Cu3AsSe4 (P-43m) | PBEsol | formation energy: -0.12 eV/atom; vs lab value: Cu3AsSe4 (I-42m): formation enthalpy = -146.3 kJ/mol (powder, 298 K, EMF)